First-principles data

With PBE+D3(BJ), we obtain for BiTe (space group P-3m1, trigonal) ((0001) plane strained biaxially by +1.6%) a lattice parameter a of 4.498 Å, a cell length c of 23.37 Å, a calculated density of 8.190 g/cm3, a mean distance to the closest neighbouring atom of 3.117 Å, a distance from tellurium to the closest atom in its first coordination shell of 3.090 Å and a maximum first-shell Te–neighbour separation r_max of 3.264 Å. In the lab, unstrained BiTe (P-3m1) shows a = 6.47 Å (298 K). In the lab, unstrained BiTe (tsumoite, hexagonal, P-3m1) shows a density of 8.16 g/cm³. With PET-MAD-S 1.6 (machine-learned potential), we obtain for Ba4Ti2PtO10 (space group Cmce, orthorhombic) (uniaxial strain ε = +1% along [010]) a mean atomic volume of 15.0 Å³ per atom. Experimentally, unstrained Ba4Ti2PtO10 (Cmce) has a volume of 14.81 Å³/atom (diffraction). With LAK, we obtain for epsilon-Ti2N a D(E) averaged from about 0.2 eV below to about 0.2 eV above EF of 0.431 states/eV per atom. Calculations on HfWZr2Si4 (space group Pm, monoclinic) with DFT (PBEsol) yield a lattice parameter a of 5.140 Å, a length of lattice vector b of 3.767 Å, a cell length c of 6.691 Å, a calculated density of 8.425 g/cm3, a mean distance to the closest neighbouring atom of 2.541 Å and a lattice parameter β (conventional cell) of 91.12 °. With SevenNet-0 (machine-learned potential), we obtain for ordered Na0.5Li0.5TaO3 (space group Amm2, orthorhombic) a mean atomic volume of 12.6 Å³ per atom. With HSEsol, we obtain for ordered BaZr0.5Ti0.5O3 (space group Fm-3m, cubic) a calculated bandgap energy of 3.79 eV. In experiments on BaZr0.5Ti0.5O3 (alloy, Pm-3m), the band gap is 3.3 eV (diffuse reflectance). Calculations on CdAl2HfO6 (space group P-3m1) with HSE06@PBE yield a calculated bandgap energy of 3.41 eV. Calculations on ordered TlCl0.75Br0.25 (space group Pmmm, orthorhombic) with DFT (PBE) yield a ΔHf of -1.07 eV/atom. With RPBE, we obtain for a nanosheet of GeSb2Se2Te2 (remark: doubtful) an ionization potential (IP) of 4.60 eV. With PBE+D3(BJ), we obtain for Al4B4N4As3P (space group P-6m2, hexagonal) ((0001) plane strained biaxially by +3%) a lattice parameter a of 6.644 Å, a cell length c of 6.490 Å, a calculated density of 3.098 g/cm3, a mean distance to the closest neighbouring atom of 1.904 Å, a distance from arsenic to the closest atom in its first coordination shell of 1.922 Å and a maximum first-shell As–neighbour separation r_max of 1.946 Å. With WC, we obtain for Ti2CSn MAX phase ([0001]–[1-100] shear strain: +6.75%) a calculated bandgap energy of 0.00 eV. Calculations on Mg2LaNi9 (space group R-3m, rhombohedral) ((0001) plane strained biaxially by -0.5%) with DFT (PBEsol) yield a mean atomic volume of 13.1 Å³ per atom.